Computed values

- TiP-type hafnium phosphide (space group No. 194), Se_P defect (site 2 of 2), 1 in 16: r²SCAN cell length a 3.680 angstrom, unit-cell parameter c 12.35 angstrom, average of the 6 shortest interatomic distances from the doping site 2.676 angstrom, relative variation of the volume per atom 0.788 %
- ordered Sb2Se1.5Te1.5 (space group No. 6), Pb_Sb defect (site 5 of 8), 1 in 16: PBE+D3(BJ) cell length a 11.60 angstrom, unit-cell edge length b 4.108 angstrom, unit-cell parameter c 12.28 angstrom, average of the 6 shortest interatomic distances from the doping site 3.122 angstrom, relative variation of the volume per atom -0.015 %
- B2 FeCo: PBE cell length a 2.848 angstrom; vs observed: a = 2.855 Å (CsCl type (B2))
- Ge3Si5 (space group Pmm2), Sb substituting for Ge (site 2 of 2), under +1.5% of biaxial strain in the (001) plane, 1 in 12: PBEsol cell length a 3.969 angstrom, unit-cell edge length b 7.935 angstrom, unit-cell parameter c 5.473 angstrom, average of the 4 shortest interatomic distances from the doping site 2.584 angstrom, relative variation of the volume per atom 0.270 %
- GaAlP2 (space group R3m), Ge substituting for Al, 1 in 7: PBEsol cell length a 3.824 angstrom, unit-cell parameter c 19.36 angstrom, average of the 4 shortest interatomic distances from the doping site 2.407 angstrom, relative variation of the volume per atom -0.577 %
- Nb3CN2 (space group No. 187): r²SCAN cell length a 2.986 angstrom, unit-cell parameter c 8.594 angstrom
- sudburyite (palladium antimonide) (space group No. 194): PBEsol cell length a 4.087 angstrom, unit-cell parameter c 5.573 angstrom; vs observed: a = 4.076 Å
- CdP2 (cadmium diphosphide) (space group No. 98), S_P defect, 1 in 16: r²SCAN cell length a 7.734 angstrom, unit-cell parameter c 4.568 angstrom, average of the 2 shortest interatomic distances from the doping site 2.180 angstrom, relative variation of the volume per atom 1.368 %
- Hf2SnO6 (space group No. 21): PBEsol cell length a 6.112 angstrom, unit-cell edge length b 10.64 angstrom, unit-cell parameter c 6.723 angstrom, density 4.343 g/cc, average nearest-neighbor distance 1.936 angstrom, mean Sn–neighbor distance (4 nearest neighbors) 1.930 angstrom
- GaBiO3 (space group No. 161): PBEsol cell length a 5.519 angstrom, unit-cell parameter c 13.65 angstrom, density 9.036 g/cc, average nearest-neighbor distance 2.016 angstrom, closest atom–atom distance 1.939 angstrom
- CuPt-ordered In2AsSb (space group R3m), Ga substituting for In (next to 3 As and 1 Sb), 1 in 14: PBEsol cell length a 4.441 angstrom, unit-cell parameter c 21.81 angstrom, average of the 4 shortest interatomic distances from the doping site 2.579 angstrom, relative variation of the volume per atom -1.195 %
- Os3LuB2 (space group No. 191), Ru_Os defect, 1 in 18: r²SCAN cell length a 5.487 angstrom, unit-cell parameter c 3.012 angstrom, average of the 4 shortest interatomic distances from the doping site 2.180 angstrom, relative variation of the volume per atom -0.101 %